With r²SCAN, we obtain for tetragonal Ta₃Nb₄ (#139) (biaxial ε∥ = +1.5%, (110) plane) a lowest optical phonon at the zone centre (negative if imaginary) of 27.51 cm⁻¹.
With HSE06, we obtain for monoclinic SiSH₂ (#8) a theoretical band gap of 2.8 eV.
Calculations on L-Mg₂NF (pressure: 20 GPa) with OFR2 yield a volume of 9 Å³/atom. Experimentally, Mg2NF (I41/amd) at ambient pressure has a volume of 11.00 Å³/atom (diffraction).
With SevenNet-0 (machine-learned potential), we obtain for cubic Fe₇Pd (#229) a bulk modulus of 185 GPa.
With r²SCAN, we obtain for Cr2Ge2STe3 (R3m) (remark: without LO-TO splitting) a highest zone-center phonon of 205 cm-1.
Calculations on trigonal HfV₂C₃ (#164) with r²SCAN yield a density of states within about 0.2 eV of the Fermi level of 0.359 states/eV per atom, a Drude plasma energy (mean over directions) of 3.815 eV, a Drude plasma energy (in the basal plane) of 3.950 eV, a Drude plasma energy (along c) of 3.529 eV, a resistivity times mean free path, ρλ (mean over directions) of 15.11 10⁻¹⁶ Ω m² and a resistivity times mean free path, ρλ (in the basal plane) of 14.00 10⁻¹⁶ Ω m².
With HSEsol+SOC, we obtain for tetragonal HfRh₂Zn (#123) a density of states within about 0.2 eV of the Fermi level of 0.108 states/eV per atom.
With PBEsol, we obtain for rhombohedral ordered Cd₀.₈Mg₀.₂Te (#160) (remark: doubtful) a mean electronic relative permittivity of 8.143, a mean lattice thermal conductivity at 300 K of 4.434 W/(m K), a lattice thermal conductivity across the c axis at 300 K of 4.770 W/(m K), a lattice thermal conductivity along the c axis at 300 K of 3.764 W/(m K), a mean lattice thermal conductivity at 300 K with a single isotope of each element of 4.505 W/(m K) and a long-wavelength refractive index (mean over directions) of 2.853.
With PBEsol, we obtain for rhombohedral CsAsSTe (#160) a shear modulus (Hill average) of 18.76 GPa, a Young's modulus (Hill average) of 48.12 GPa, an elastic constant C11 of 59.87 GPa, an elastic constant C12 of 23.80 GPa and an elastic constant C13 of 22.76 GPa.
With rev-vdW-DF2, we obtain for monoclinic Bi₂S₂Te (#12) (uniaxially strained by -1.5% along [100]) a lowest optical phonon at the zone centre (negative if imaginary) of 46.55 cm⁻¹.
With MACE-MPA-0 (machine-learned potential), we obtain for triclinic ordered CdSi₁.₅Ge₀.₅O₅ (#2) a bulk modulus of 145 GPa.
Calculations on KNa4CuO2Se (P4/mmm) (+1.5% uniaxial strain along [001]) with r²SCAN yield a mean transverse strain of -0.304 %.
Calculations on tetragonal Co₃CuAl₂ (#99) (biaxial ε∥ = +3%, (001) plane) with HSE06 yield a density of states within about 0.2 eV of the Fermi level of 0.280 states/eV per atom, a spin polarisation near the Fermi level of -19.64 %, a largest spin moment on one atom of 1.861 μB, an energy relative to the unstrained cell of 6.315 meV/atom and a mean in-plane stress, positive in tension of 3.815 GPa.
With PBEsol, we obtain for trigonal cadmium metaarsenate (CdAs₂O₆) (#162) (remark: without LO-TO splitting) a highest zone-center phonon of 723 cm-1.
With MGGAC, we obtain for Ga3AlN2Sb2 (Cmm2) (on the lattice of Ga3AlN2As2) a density of states within about 0.2 eV of the Fermi level of 0.266 states/eV per atom.
With MACE-MPA-0 (machine-learned potential), we obtain for Cs2RuZnC6N6 (Fm-3m) a lowest optical phonon at the zone centre (negative if imaginary) of 11.36 cm⁻¹.